{"formula": "PtNiSi4", "sg": "R-3m", "xc": "GGA-PBEsol", "mean atomic volume [A^3/atom]": 15}
{"formula": "CdCoO2", "sg": "P-4m2", "case": "uniaxial strain ∥ [110]: +0.5%", "xc": "GGA-PBE", "highest spin moment of any atom [μB]": 2.518}
{"formula": "Co2GaAl", "sg": "P4/mmm", "case": "+3% strain along the [110] axis, no transverse cell relaxation", "xc": "PET-OMat-S (machine-learned potential)", "ΔE vs. the undeformed cell [meV per atom]": 9.436, "uniaxial stress σ (positive in tension) [GPa]": 8.230}
{"formula": "MgCdSSe", "sg": "R3m", "xc": "GGA-PBEsol", "B_0 [GPa]": 74}
{"formula": "Nb2CrN3", "sg": "P-6m2", "case": "external pressure of 4 GPa", "xc": "GGA-PBE", "electronic DOS in a window of about ±0.2 eV centered on the Fermi energy [states/eV per atom]": 0.447}
{"formula": "SiGe", "sg": "P3m1", "case": "biaxially strained by +3% in the (11-20) plane, cell otherwise fixed", "xc": "LDA", "remark": "doubtful: the gap is so narrow that the bands may be crossed or inverted", "computed min. direct gap [eV]": 0.441}
{"formula": "TiCoSi", "sg": "P-62m", "case": "+1% (0001) biaxial strain", "xc": "GGA-PBE", "(0001) out-of-plane strain [%]": -0.962}
{"formula": "TaV2WCN3", "sg": "P3m1", "xc": "PET-OMAD-S (machine-learned potential)", "B_0 [GPa]": 321}
{"formula": "Na2NiF6", "sg": "Fm-3m", "xc": "GGA-PBE", "mass density [g/cm³]": 3.196, "average nearest-neighbor distance ⟨d_NN⟩ [Å]": 2.005, "a-axis lattice constant [Å]": 7.689, "⟨d_NN⟩ (Na site, 12-fold coordination) [Å]": 2.721}
{"formula": "Nd2NiO4", "sg": "I4/mmm", "case": "external pressure of 9 GPa", "xc": "HSE", "remark": "not the ground state", "highest spin moment of any atom [μB]": 2.882, "measured": "Nd2NiO4 (P42/ncm): ordered moment = 3.2 μB (for Nd, at 1.5 K, by neutron diffraction, on a polycrystal)"}
{"formula": "SnPt2S6", "sg": "P-31m", "case": "-2% biaxial strain in the (0001) plane", "xc": "PBE+D3(BJ)", "remark": "doubtful", "static dielectric constant κ": 14}
{"formula": "MnCo3PbSi3", "sg": "R3", "xc": "MACE-MPA-0 (machine-learned potential)", "shear modulus (VRH average) [GPa]": 54.59, "VRH-averaged elastic modulus E [GPa]": 141.2, "elastic stiffness constant C11 [GPa]": 207.3, "elastic stiffness constant C12 [GPa]": 84.54, "elastic stiffness constant C13 [GPa]": 68.60, "elastic stiffness constant C33 [GPa]": 172.3}
{"formula": "BiYO2Te", "sg": "I4mm", "xc": "GGA-PBE", "computed band gap [eV]": 1.0}
{"formula": "Mn3Co6Ga2Sb", "sg": "P-3m1", "xc": "PET-OMat-S (machine-learned potential)", "B_0 [GPa]": 183}
{"formula": "GeSiSb2Cl2", "sg": "Pmm2", "case": "keeping the GeSiBi2Cl2 lattice", "xc": "r²SCAN+D3(BJ)", "average nearest-neighbor distance ⟨d_NN⟩ [Å]": 2.456, "⟨d_NN⟩ (Sb site, 2-fold coordination) [Å]": 2.596}
{"formula": "Pt2OTe", "case": "nanosheet", "xc": "LDA", "remark": "doubtful", "vacuum work function [eV]": 4.8}
{"formula": "Zr2CoCu", "sg": "Pm", "xc": "GGA-PBEsol", "a-axis lattice constant [Å]": 3.288, "lattice parameter b [Å]": 4.047, "c-axis lattice parameter [Å]": 5.187, "mass density [g/cm³]": 7.712, "average nearest-neighbor distance ⟨d_NN⟩ [Å]": 2.624, "β (conventional cell) [°]": 108.0}
{"formula": "Re2Se3S", "case": "sheet, +1.5% biaxial strain in its plane", "xc": "GGA-PBE", "m_h* (harmonic average over directions) [mₑ]": 0.950}
{"formula": "SeS", "sg": "P1", "case": "P1-ordered, unlike-pair fraction 33%", "xc": "PBE+D3(BJ)", "mean atomic volume [A^3/atom]": 24}
{"formula": "PbCdSeTe", "sg": "P3m1", "xc": "MACE-MPA-0 (machine-learned potential)", "lowest zone-center optical phonon frequency (negative if imaginary) [cm-1]": 15.67}
{"formula": "GeSi2O6", "sg": "C2", "case": "+2.4% strain along the [001] axis, no transverse cell relaxation", "xc": "GGA-PBE", "remark": "doubtful", "m_h* (harmonic average over directions) [mₑ]": 3.588}
{"formula": "FeCoSn2", "sg": "P6/mmm", "xc": "GGA-PBEsol", "total magnetic moment per atom [μ_B/atom]": 0.4}
{"formula": "CdIn2Se2Te2", "sg": "C2", "xc": "GGA-PBE", "m_h* (harmonic average over directions) [mₑ]": 0.193, "shear modulus (VRH average) [GPa]": 13.16, "VRH-averaged elastic modulus E [GPa]": 33.28, "ν (Hill average)": 0.264, "isotropic aggregate V_P [km s⁻¹]": 2.774}
{"formula": "Pb2SnI6", "sg": "P-3m1", "xc": "LDA", "mean atomic volume [A^3/atom]": 38}
{"formula": "PtNiGeSi", "sg": "Pm", "case": "+2.4% (001) biaxial strain", "xc": "GGA-PBE", "longest Pt–neighbour distance in the first coordination sphere [Å]": 3.036, "(001) out-of-plane strain [%]": -2.597}
{"formula": "HfMoCN", "sg": "R3m", "xc": "GGA-PBEsol", "mass density [g/cm³]": 11.39, "average nearest-neighbor distance ⟨d_NN⟩ [Å]": 2.168, "a-axis lattice constant [Å]": 3.161, "c-axis lattice parameter [Å]": 30.36, "⟨d_NN⟩ (Mo site, 6-fold coordination) [Å]": 2.211}
{"formula": "YGaAlN3", "sg": "Cm", "xc": "PET-MAD-S 1.6+D3(BJ) (machine-learned potential)", "remark": "without LO-TO splitting", "ω_max(Γ) [cm-1]": 750}
{"formula": "Ba2InTaO6", "sg": "P4/mmm", "case": "-0.5% (110) biaxial strain", "xc": "GGA-PBEsol", "computed min. direct gap [eV]": 1.940}
{"formula": "Hf2Ta3V2C7", "sg": "R3m", "case": "biaxially strained by +2.4% in the (0001) plane, cell otherwise fixed", "xc": "GGA-PBEsol", "electronic DOS in a window of about ±0.4 eV centered on the Fermi energy [states/eV per atom]": 0.356, "ΔE vs. the undeformed cell [meV per atom]": 25.88, "average in-plane normal stress (+ tensile, − compressive) [GPa]": 15.66}
{"formula": "LiZnN", "sg": "P2_1/c", "xc": "GGA-PBEsol", "shear sound speed (polycrystalline) [km s⁻¹]": 3.253, "Debye temperature from elastic wave velocities [K]": 482.9}
{"formula": "Hf2SnSiO8", "sg": "I-4m2", "case": "-1% (100) biaxial strain", "xc": "GGA-PBE", "ΔE vs. the undeformed cell [meV per atom]": 3.418, "average in-plane normal stress (+ tensile, − compressive) [GPa]": -4.385}
{"formula": "ScInN2", "sg": "P3m1", "xc": "GGA-PBE", "computed min. direct gap [eV]": 1.375}